Calculations on LuRuO4 (P2_1/c) (transition: Néel) with r2SCAN fit to orders, Monte Carlo yield a Néel temperature from energy mapping of 135 K.
With r2SCAN fit to orders, Monte Carlo, we obtain for SrMnP2 (Amm2) (transition: Néel) a Néel temperature from energy mapping of 375 K.
When FeCl3 (R-3) is measured, the Néel temperature is 8.7 K (Mossbauer spectroscopy). With r2SCAN+U+rVV10 fit to orders, Monte Carlo, we obtain for FeCl3 (R-3c) (transition: Néel) a Néel temperature from energy mapping of 328 K.
With r2SCAN fit to orders, Monte Carlo, we obtain for K2HgPdF6 (P2_1/c) (transition: Néel) a Néel temperature from energy mapping of 38 K.
With r2SCAN+U fit to orders, Monte Carlo, we obtain for CsFeO2 (I-42d) (transition: Néel) a Néel temperature from energy mapping of 843 K.
Calculations on MgCoTe2 (I-42d) (transition: Néel) with r2SCAN+rVV10 fit to orders, Monte Carlo yield a Néel temperature from energy mapping of 210 K.
Experiment gives CoF3 (R-3c) a Néel temperature of 460 K. With r2SCAN+U fit to orders, Monte Carlo, we obtain for cobaltic fluoride (Ccce) a Néel temperature from energy mapping of 425 K.
With r2SCAN+rVV10 fit to orders, Monte Carlo, we obtain for Co2PtS3 (P-4m2) a Néel temperature from energy mapping of 290 K.
Calculations on FeF4 (P21/c) (transition: Néel) with r2SCAN+U fit to orders, Monte Carlo yield a Néel temperature from energy mapping of 32 K.
Experimentally, MnGeO3 (R-3) has a Néel temperature of 120 K (ilmenite, magnetic susceptibility). With r2SCAN+U fit to orders, Monte Carlo, we obtain for ilmenite-type manganese metagermanate (R-3) (transition: Néel) a Néel temperature from energy mapping of 86 K.
With r2SCAN fit to orders, Monte Carlo, we obtain for iron thiogermanate (I-42m) (transition: Néel) a Néel temperature from energy mapping of 447 K.
With r2SCAN fit to orders, Monte Carlo, we obtain for Tl2MnSe4 (I-42d) (transition: Néel) a Néel temperature from energy mapping of 72 K.
Measurements on FeO (wüstite, Fm-3m) find a Néel temperature of 198 K (iron-deficient Fe1-xO). With r2SCAN+U fit to orders, Monte Carlo, we obtain for iron monoxide (C2/c) (transition: Néel) a Néel temperature from energy mapping of 280 K.
In the lab, MnCO3 (R-3c) shows a Néel temperature of 32.4 K (magnetic susceptibility). With r2SCAN+U fit to orders, Monte Carlo, we obtain for calcite-type manganous carbonate (transition: Néel) a Néel temperature from energy mapping of 27 K.
Calculations on NiInCl3 (Pm-3m) with r2SCAN+U+rVV10 fit to orders, Monte Carlo yield a Néel temperature from energy mapping of 369 K.
With r2SCAN fit to orders, Monte Carlo, we obtain for Ag2Fe4Se2S5 (C2) (transition: Néel) a Néel temperature from energy mapping of 911 K.
Experiment gives MnCl2 (R-3m) a Néel temperature of 2 K (complex magnetic order). Calculations on manganous chloride (I-42d) with r2SCAN+U+rVV10 fit to orders, Monte Carlo yield a Néel temperature from energy mapping of 122 K.
Calculations on NbVF6 (I4/mmm) with r2SCAN+U+rVV10 fit to orders, Monte Carlo yield a Néel temperature from energy mapping of 131 K.
Calculations on vanadium(II) oxide (Pmmn) (transition: Néel) with r2SCAN+U fit to orders, Monte Carlo yield a Néel temperature from energy mapping of 730 K.
With r2SCAN+U fit to orders, Monte Carlo, we obtain for FrFeF4 (P4/mmm) a Néel temperature from energy mapping of 191 K.
When MnBr2 (P-3m1) is measured, the Néel temperature is 2.16 K (heat capacity maximum). With r2SCAN+U+rVV10 fit to orders, Monte Carlo, we obtain for MnBr2 (I-42d) a Néel temperature from energy mapping of 100 K.
Calculations on cubic manganese hexafluorozirconate with r2SCAN+U fit to orders, Monte Carlo yield a Néel temperature from energy mapping of 2 K.
With r2SCAN+U fit to orders, Monte Carlo, we obtain for manganese fluosilicate (R-3) (transition: Néel) a Néel temperature from energy mapping of 1 K.
Measurements on RbVF3 (cubic perovskite, Pm-3m) find a Néel temperature of 130 K. Calculations on RbVF3 (P6_3/mmc) (transition: Néel) with r2SCAN+U fit to orders, Monte Carlo yield a Néel temperature from energy mapping of 103 K.
With r2SCAN fit to orders, Monte Carlo, we obtain for FeTc3O12 (R-3c) (transition: Néel) a Néel temperature from energy mapping of 15 K.
As measured, LiFeO2 (tetragonal, I41/amd) has a Néel temperature of 315 K (approximate). Calculations on lithium iron dioxide (P2_1) (transition: Néel) with r2SCAN+U fit to orders, Monte Carlo yield a Néel temperature from energy mapping of 657 K.
As measured, KVF3 (Pm-3m) has a Néel temperature of 120 K (perovskite). Calculations on cubic perovskite potassium vanadium trifluoride with r2SCAN+U+rVV10 fit to orders, Monte Carlo yield a Néel temperature from energy mapping of 109 K.
With r2SCAN+U fit to orders, Monte Carlo, we obtain for AgFe2OF5 (Imm2) (transition: Néel) a Néel temperature from energy mapping of 439 K.
With r2SCAN+U fit to orders, Monte Carlo, we obtain for MnPt3O6 (Cmmm) (transition: Néel) a Néel temperature from energy mapping of 25 K.
With r2SCAN+U fit to orders, Monte Carlo, we obtain for Mn2GeO6 (P42/mnm) (transition: Néel) a Néel temperature from energy mapping of 46 K.
With r2SCAN+U fit to orders, Monte Carlo, we obtain for KNiAuF6 (I-4m2) (transition: Néel) a Néel temperature from energy mapping of 39 K.
Calculations on K2CoPdF6 (P4/mmm) with r2SCAN+U fit to orders, Monte Carlo yield a Néel temperature from energy mapping of 611 K.